{"formula": "MgYZn", "sg": "P31m", "case": "Cd_{Mg} defect, 1 in every 9 substituted", "xc": "LDA", "density of states within about 0.4 eV of the Fermi level [states/eV per atom]": 0.736}
{"formula": "Cu2ZnO3", "sg": "Pmmn", "case": "(100) surface, 5.9 Å film", "xc": "HSE06", "computed band gap [eV]": 0.00}
{"formula": "HfWRuC", "sg": "P-6m2", "case": "W_{i}× defect, supercell of 32 atoms", "xc": "PBEsol", "density of states within about 0.4 eV of the Fermi level [states/eV per atom]": 0.545}
{"formula": "Ta3Mo", "sg": "P21/m", "case": "(010) surface, 4.6 Å film", "xc": "PET-OMAD-S (machine-learned potential)", "surface energy [J/m²]": 2.68}
{"formula": "Ba2AlTe4", "sg": "P21/m", "case": "As substituting for Te (site 1 of 3), 1 in 16", "xc": "HSE06", "remark": "doubtful", "density of states within about 0.4 eV of the Fermi level [states/eV per atom]": 0.110}
{"formula": "HfFeCo4", "sg": "F-43m", "case": "Al_{Co} defect, 1 in every 16 substituted", "xc": "HSE06", "remark": "doubtful: the cell isn't fully relaxed", "density of states within about 0.4 eV of the Fermi level [states/eV per atom]": 0.383, "spin polarisation near the Fermi level [%]": -11.74, "net spin moment of the cell [μB]": 37.15, "largest spin moment on one atom [μB]": 3.324}
{"formula": "SrYCuS3", "sg": "P2_1/m", "case": "(010) surface, film thickness 3.9 Å", "xc": "r²SCAN", "mean distance to the nearest neighbour [Å]": 2.471, "distance between the film's outermost nuclei [Å]": 3.219, "shortest distance between two atoms [Å]": 2.247}
{"formula": "Zr4N5", "sg": "I4/m", "case": "(100) surface, film thickness 10.8 Å", "xc": "PBEsol", "surface energy [J/m²]": 1.52}
{"formula": "WRu3CoSi5", "sg": "P4mm", "case": "Fe_{Ru} defect (next to 1 Co, 4 Ru, 8 Si and 1 W), 1 in every 12 substituted", "xc": "r2SCAN+SOC", "density of states within about 0.4 eV of the Fermi level [states/eV per atom]": 0.446}
{"formula": "AuNiBi", "sg": "F-43m", "case": "Ag_{Ni} defect, 1 in every 8 substituted", "xc": "TPSS", "density of states within about 0.4 eV of the Fermi level [states/eV per atom]": 0.479}
{"formula": "SrCa3Ir2Au2In8", "sg": "Cm", "xc": "HSE06", "density of states within about 0.4 eV of the Fermi level [states/eV per atom]": 0.374, "energy of mixing from Sr2IrAuIn4 and Ca2IrAuIn4 in the Amm2 structure [meV/atom]": -0.597}
{"formula": "Cs2Ga2As2O", "sg": "C2/m", "case": "(110) surface, film thickness 3.8 Å", "xc": "PBEsol", "electron affinity [eV]": 1.87}
{"formula": "ThCo2P2", "sg": "P4/nmm", "case": "(100) surface, 4.0 Å film", "xc": "PBEsol", "largest spin moment on one atom [μB]": 0.000}
{"formula": "Cd4HgZnSe6", "sg": "P3m1", "case": "Se_{i}× defect, supercell of 48 atoms", "xc": "r2SCAN+D4+SOC", "computed widest gap near the Fermi level [eV]": 0.343, "computed gap between filled and empty levels [eV]": 0.343}
{"formula": "LaYCu2", "sg": "Fm-3m", "case": "(110) surface, 9.9 Å film", "xc": "PBEsol", "surface energy [J/m²]": 0.96}
{"formula": "ScCuGe", "sg": "P-62m", "case": "(10-10) surface, film thickness 16.7 Å", "xc": "vdW-DF", "density of states within about 0.2 eV of the Fermi level [states/eV per atom]": 0.244}
{"formula": "RbNa2AuO2", "sg": "Pnnm", "case": "(010) surface, film thickness 10.1 Å", "xc": "HSE06", "mean distance to the nearest neighbour [Å]": 2.242, "distance between the film's outermost nuclei [Å]": 9.603, "shortest distance between two atoms [Å]": 2.001}
{"formula": "In2Al2NP3", "sg": "P3m1", "case": "(11-20) surface, film thickness 9.6 Å", "xc": "HSE12s", "ionization potential [eV]": 5.69}
{"formula": "Hf8CN7", "sg": "P2/m", "case": "N_{i}× defect, relative to the pure elements, supercell of 32 atoms", "xc": "HSE06", "remark": "doubtful: it includes the strain energy of another functional's geometry", "formation energy [eV]": 2.62}
{"formula": "ScHfAg4", "sg": "P4/mmm", "case": "Ag_{Sc}× defect, relative to the pure elements, supercell of 24 atoms", "xc": "rMS-RPBEl", "formation energy [eV]": 1.79}
{"formula": "beta-GaSe", "sg": "P6_3/mmc", "case": "Ni_{Se} defect, 1 in every 16 substituted", "xc": "HSE06", "computed widest gap near the Fermi level [eV]": 1.122, "computed gap between filled and empty levels [eV]": 1.122, "lab value": "undoped GaSe (P63/mmc): band gap 2.0 eV"}
{"formula": "CoNi2B", "sg": "Cmcm", "case": "(110) surface, film thickness 10.3 Å", "xc": "MACE-MPA-0 (machine-learned potential)", "surface energy [J/m²]": 2.69}
{"formula": "Mg3Y3CuZn2", "sg": "P-62m", "case": "(10-10) surface, 6.4 Å film", "xc": "r2SCAN+SOC", "work function [eV]": 3.00}
{"formula": "TaSiC2", "sg": "Cm", "case": "Ge_{Si} defect (site 1 of 2), 1 in every 12 substituted", "xc": "r²SCAN", "density of states within about 0.4 eV of the Fermi level [states/eV per atom]": 0.305}
{"formula": "PdAgSn4", "sg": "P4/mmm", "xc": "PBEsol", "formation energy [eV per atom]": -0.21}
{"formula": "YCuIn", "sg": "P-62m", "xc": "HSE06", "remark": "doubtful: it includes the strain energy of another functional's geometry", "formation energy [eV per atom]": -0.52}
{"formula": "Sr2FeNbO6", "sg": "P2_1/c", "xc": "PBEsol", "remark": "not the ground state", "lowest optical phonon at the zone centre (negative if imaginary) [cm⁻¹]": 55.93}
{"formula": "GaAl2PSb2", "sg": "Cm", "case": "(010) surface, film thickness 10.5 Å", "xc": "WC", "ionization potential [eV]": 5.01}
{"formula": "TiAu3Zn2", "sg": "P4/mmm", "case": "(110) surface, film thickness 10.8 Å", "xc": "PBEsol", "surface energy [J/m²]": 1.28}
{"formula": "HfPd8Al2", "sg": "Immm", "case": "(010) surface, film thickness 10.3 Å", "xc": "vdW-DF-cx", "density of states within about 0.2 eV of the Fermi level [states/eV per atom]": 0.333}
{"formula": "MnFeGa12", "sg": "Amm2", "xc": "r²SCAN", "density of states within about 0.4 eV of the Fermi level [states/eV per atom]": 0.333}
{"formula": "CaZn2AlSi", "case": "(100) slab, approximately 12 Å in thickness, {100}-oriented in the parent tetragonal frame, barium in place of the outermost calcium", "xc": "HSE06", "remark": "doubtful", "density of states within about 0.2 eV of the Fermi level [states/eV per atom]": 0.290}